## Ir-Rh-Co-Cu compound IrRhCoCu (space group P3m1)
DFT (r2SCAN) results
formation energy: 0.02 eV per atom

## potassium palladium cadmium chloride (K₂PdCd₂Cl₈) (space group C2/m)
evGW0@r2SCAN results
computed band gap: 4.75 eV

## fluorite-type PtSn₂, Y substituting for Pt (YPt), 1/8 substitution
HSEsol results
density of states within about 0.4 eV of the Fermi level: 0.333 states/eV per atom

## tantalum telluride (Ta₃Te₄) (space group P6₃/m)
OFR2 results
density of states within about 0.4 eV of the Fermi level: 0.411 states/eV per atom

## ordered Mn₂Co₄AlSn₀.₅Si₀.₅ (space group C2/m)
MACE-MPA-0 (machine-learned potential) results
transverse speed of sound in a polycrystal: 3.432 km/s
elastic Debye temperature: 497.9 K

## lead tin selenide (PbSn₅Se₆) (space group C2/m), (010) surface plane, 19.0 Å thick film
HSEsol+SOC results
remark: doubtful: so small a gap may close between the k-points
computed band gap: 0.07 eV

## Be2Y2SiO7 (space group P-421m), (100) surface, 3.6 Å film
r2SCAN+D3(BJ) results
electron affinity: 1.83 eV

## ordered Hg₀.₅Zn₀.₅Se₀.₅Te₀.₅ (space group P4̄m2), Ga substituting for Zn (GaZn) (next to 4 Se), 1/8 substitution
vdW-DF2 results
remark: doubtful: it includes the strain energy of another functional's geometry
substitution energy: 0.48 eV

## Sc5In2Al (space group Fmmm)
vdW-DF3-opt2 results
density of states within about 0.4 eV of the Fermi level: 1.208 states/eV per atom

## ordered In₀.₆Ga₀.₄As₀.₂Sb₀.₈(010) (space group Cm), 8.9 Å thick film
PBEsol+D3(BJ) results
remark: doubtful: it includes the strain energy of another functional's geometry
surface energy: 0.74 J/m²

## CaCo₂SiP (space group I4mm)
hybrid DFT (HSE06) results
remark: doubtful: it includes the strain energy of another functional's geometry
formation energy: -0.58 eV per atom

## lithium magnesium ruthenium oxide (Li₂MgRuO₄) (space group P2/m), neutral antisite Li on the Ru sublattice (LiRu), simulation box of 32 atoms
CAM-B3LYP results
computed widest gap near the Fermi level: 4.784 eV
computed gap between filled and empty levels: 4.784 eV
net spin moment of the cell: 9 μB
largest spin moment on one atom: 1.897 μB

## ZrCuSn (space group P-6m2), (11-20) surface, 4.4 Å film
HISS results
work function: 4.53 eV

## ilmenite zinc metastannate
OFR2 results
computed widest gap near the Fermi level: 1.637 eV
computed gap between filled and empty levels: 1.637 eV
measured: optical gap = 3.7 eV (at an unstated temperature, by optical absorption)

## lanthanum yttrium scandium telluride (La₂Y₃ScTe₆) (space group C2/m)
DFT-PBEsol results
bulk modulus: 66 GPa

## Sr-Mg-Zn compound Sr₃Mg₂Zn₇ (space group C2/m), (100) surface plane, 9.3 Å thick film
DFT (r2SCAN) results
density of states within about 0.2 eV of the Fermi level: 0.545 states/eV per atom

## Ba-Pd-Cu compound BaPd₂Cu₃ (space group P6/mmm), neutral vacant Cu site (VCu), relative to the pure elements, supercell of 36 atoms
hybrid DFT (HSE06) results
remark: doubtful: it includes the strain energy of another functional's geometry
formation energy: 0.92 eV

## Ag-Al compound AgAl (space group R3̄m), Cd substituting for Al (CdAl) (next to 3 Ag and 9 Al), 1/16 substitution
DFT-PBEsol results
substitution energy: 0.50 eV

## Hf-Zr-Au-Ag compound HfZrAuAg (space group P4mm)
DFT (LDA) results
remark: doubtful: it includes the strain energy of another functional's geometry
formation energy: -0.37 eV per atom

## CuCNS (space group P63mc), Ca substituting for Cu, 1 in 8
DFT (r2SCAN) results
remark: doubtful
net spin moment of the cell: 0.290 μB
largest spin moment on one atom: 0.008 μB

## Ti-Ni compound Ti₁₃Ni₂ (space group P1̄), (110) surface plane, 8.3 Å thick film
DFT (LDA) results
work function: 3.58 eV

## Mg-Sc-Au compound Mg₄Sc₅Au (space group P4/mmm), Al substituting for Mg (AlMg) (8-fold site), 1/16 substitution
hybrid DFT (HSE06) results
remark: doubtful: it includes the strain energy of another functional's geometry
substitution energy: -1.11 eV

## scandium indium aluminum nitride (Sc₂In₃AlN₆) (space group Pmm2), C substituting for N (CN) (site 4 of 6), 1/12 substitution
SevenNet-0 (machine-learned potential) results
substitution energy: 2.35 eV

## ordered ZnS₀.₄Te₀.₆(100) (space group I4̄m2), 6.2 Å thick film
hybrid DFT (HSE06) results
ionization energy: 5.63 eV